Computed values

ordered PbCd1.5Hg0.5SeTe2 in No. 8 | r2SCAN | volume 33.4 Å³ per atom
Ca3Au (100) surface in No. 62, film 11.7 angstroms in thickness | MACE-MPA-0 (machine-learned potential) | surface energy 0.53 J/m²
InBNP (11-20) surface in No. 156, film 8.4 angstroms in thickness | r2SCAN | surface energy 0.75 J/m²
Ga2TeSe, neutral Ga vacancy (next to 1 Ga and 3 Te) in a sheet, 36-atom cell | PBEsol (remark: doubtful) | work function 4.86 eV
orthorhombic Sb2Se3 in No. 62, isolated sheet, number of layers: 2 | HSE06@PBE | ionization energy 5.32 eV; vs experiment: Sb2Se3 (orthorhombic, Pbnm setting, Pnma): ionisation energy = 5.13 eV ((100) face, XPS valence band edge and secondary electron cut-off)
InAlN2 in P3m1, neutral Al vacancy, 36-atom cell | HSE06 | calculated widest gap near the Fermi level 0.521 eV | calculated gap between filled and empty levels 0.355 eV | net spin moment of the cell 2.999 μB | largest spin moment on one atom 0.500 μB; vs experiment: Al0.5In0.5N (alloy, wurtzite, P63mc): optical gap = 2.56 eV (film, sputtered on sapphire, degenerate n-type 10^20-10^21 cm-3, Burstein-Moss shifted)
NbRh in No. 123 | r2SCAN | lattice constant a 2.853 Å | lattice constant c 3.842 Å; vs experiment: a = 2.842, c = 3.809 Å (diffraction)
cubic CaRbF3 | LAK | calculated band gap 7.22 eV; vs experiment: band gap = 10.9 eV
beta-PbO in No. 57, isolated sheet, number of layers: 3 | r²SCAN+D3(BJ) | electron effective mass 0.34 electron masses
InN in F-43m, (110) surface, 10.7 Å film | WC | ionization energy 5.25 eV
B2 AlNi in No. 221 | PET-OMat-S (machine-learned potential) | volume 12.0 Å³ per atom; vs experiment: volume = 11.96 Å³/atom (diffraction)
PdPtS2 (100) surface in No. 10, film 9.2 angstroms in thickness | PBE | ionization energy 5.42 eV